Mn2FeIn (F-43m) / HSE06 hybrid DFT (remark: not the ground state) / net magnetization: 2.88 μ_B/atom
intermetallic Mn7Al2 (No. 164) / HSE03 / average DOS within approximately ±0.2 eV of the Fermi level: 0.430 states/eV per atom / spin polarization P close to the Fermi level: -45.31 % / maximum spin magnetic moment on a single atom: 4.378 Bohr magnetons
MgGe2S2Se (I4/mmm) / HSE06+BSE / median optical transition energy E_med: 2.146 eV
YZrZn4 (F-43m) / DFT (PBEsol) / average DOS within approximately ±0.2 eV of the Fermi level: 1.153 states/eV per atom / isotropic shear modulus μ (Hill approximation): 45.10 GPa / aggregate Young's modulus Y (VRH): 116.9 GPa / elastic stiffness constant C11: 152.3 GPa / elastic stiffness constant C12: 66.94 GPa / elastic stiffness constant C44: 46.78 GPa
CdAgCuGeS2Te2 (No. 5), in the CuAgCdSiS2Te2 lattice / r2SCAN meta-GGA (remark: without LO-TO splitting) / highest phonon wavenumber at q = 0 (without LO–TO splitting): 329 cm⁻¹
C15 Co2Zr, under uniaxial strain of -0.8% in the [001] direction / EAM (force field) / elastic strain energy: 0.374 meV per atom / uniaxial stress (+ tensile, − compressive): -1.078 GPa
intermetallic LiScNiPb (No. 216) / mBEEF / calculated direct gap Eg,dir: 0.908 eV
molybdenum titanium silicide (Mo2TiSi3) (No. 38), under uniaxial strain of +0.75% in the [010] direction / r2SCAN+SOC / average DOS within approximately ±0.2 eV of the Fermi level: 0.141 states/eV per atom
intermetallic Co2LiSn (No. 225) / DFT-LDA / mean atomic volume: 12.1 Å3/atom
VZrSe3Te (No. 156) / r2SCAN+rVV10 / enthalpy of formation: -1.09 eV/atom
Ca2Ir2ZnSi (P4mm) / revTPSS / enthalpy of formation: -0.56 eV/atom
Sr2La2O2Te3 (C2/m) / SevenNet-l3i5 (machine-learned potential) / mean atomic volume: 30.1 Å3/atom
titanium aluminum oxide (TiAlO3) (No. 148), in the TiRuO3 lattice / HSE06 hybrid DFT / maximum spin magnetic moment on a single atom: 0.779 Bohr magnetons
strontium gold germanide (SrAuGe3) (No. 107), in the SrAuSn3 lattice / HISS+SOC / average DOS within approximately ±0.2 eV of the Fermi level: 0.327 states/eV per atom
intermetallic Mg2Pd2Al (No. 71) / optB88-vdW / calculated energy band gap: 0.00 eV
rhodium aluminum silicide (Rh2AlSi2) (No. 164) / OFR2 / enthalpy of formation: -0.67 eV/atom
Cs2TeCl4I2 (No. 139) / HSE06 hybrid DFT / calculated energy band gap: 2.32 eV
CaAlInO4 (P21/m) / DFT (PBEsol) / isotropic shear modulus μ (Hill approximation): 49.17 GPa / aggregate Young's modulus Y (VRH): 130.6 GPa / max. Γ phonon freq. (computed cell): 678.6 cm⁻¹ / ΔE_mix vs. P21/m CaAl2O4 and P21/m CaIn2O4: 26.3 meV per atom / VRH Poisson's ratio: 0.328 / polycrystalline longitudinal elastic wave velocity vl: 6.304 km s⁻¹
Sn3Ge4C (No. 156), +2% strain along [0001], no Poisson relaxation / PET-OMAD-S (machine-learned potential) (remark: without LO-TO splitting) / highest phonon wavenumber at q = 0 (without LO–TO splitting): 556 cm⁻¹
intermetallic TaNb2Au6 (No. 166), P = 6 GPa / r2SCAN meta-GGA / average DOS within approximately ±0.2 eV of the Fermi level: 0.266 states/eV per atom
silver copper titanium selenide (Ag2Cu2TiSe4) (No. 121) / HSE06 hybrid DFT / calculated direct gap Eg,dir: 2.391 eV
HfVAl6 (P4/mmm) / r2SCAN meta-GGA / phonon-limited basal-plane resistivity at room temperature: 17.03 uOhm cm / 300 K lattice-scattering resistivity along c: 25.75 uOhm cm / e-ph coupling constant: 0.120 / electronic mean free path at room temperature: 15.64 nm
ordered AlP0.8As0.2 (No. 119), P = 3 GPa / DFT (PBEsol) (remark: without LO-TO splitting) / highest phonon wavenumber at q = 0 (without LO–TO splitting): 482 cm⁻¹
AgCuAl6 (Cmmm) / WC / average DOS within approximately ±0.2 eV of the Fermi level: 0.300 states/eV per atom
yttrium scandium selenide (YScSe2) (No. 123) / DFT (PBEsol) / direction-averaged ρλ: 9.851 10⁻¹⁶ Ω m² / basal-plane ρλ: 9.824 10⁻¹⁶ Ω m² / ρλ along the c-axis: 9.907 10⁻¹⁶ Ω m² / VRH Poisson's ratio: 0.312 / polycrystalline longitudinal elastic wave velocity vl: 4.951 km s⁻¹ / speed of sound (shear waves, polycrystal): 2.585 km s⁻¹
lutetium orthoarsenate (No. 141) / PET-OMAD-S (machine-learned potential) / isotropic shear modulus μ (Hill approximation): 55.29 GPa / aggregate Young's modulus Y (VRH): 143.5 GPa / elastic stiffness constant C11: 187.6 GPa / elastic stiffness constant C12: 54.43 GPa / elastic stiffness constant C13: 76.46 GPa / elastic stiffness constant C33: 312.5 GPa
ScTiB4 (P6/mmm), 1 + 1 superlattice / DFT (PBEsol) / enthalpy of formation: -1.02 eV/atom
intermetallic VAuGa (No. 189) / MACE-MPA-0 (machine-learned potential) (remark: not the ground state; doubtful: it relaxed to a cell whose proportions differ from the given one's by over 8%) / lowest q = 0 optical phonon frequency ν_opt (minus sign if imaginary): 44.28 cm⁻¹
InGaCdO4 (R3m), on the lattice of InGaZnO4 / r2SCAN meta-GGA / calculated energy band gap: 1.59 eV
InGa3NSb3 (P3m1) / HSE06 hybrid DFT / calculated energy band gap: 0.00 eV
barium aluminum oxide (No. 182), under uniaxial strain of -1.5% in the [0001] direction / MACE-MPA-0 (machine-learned potential) / elastic strain energy: 1.980 meV per atom / uniaxial stress (+ tensile, − compressive): -2.748 GPa
beryllium monoxide (No. 223), P = 15 GPa / M11-L / calculated energy band gap: 5.41 eV; vs experiment: BeO (wurtzite, P63mc) at ambient pressure: band gap 10.6 eV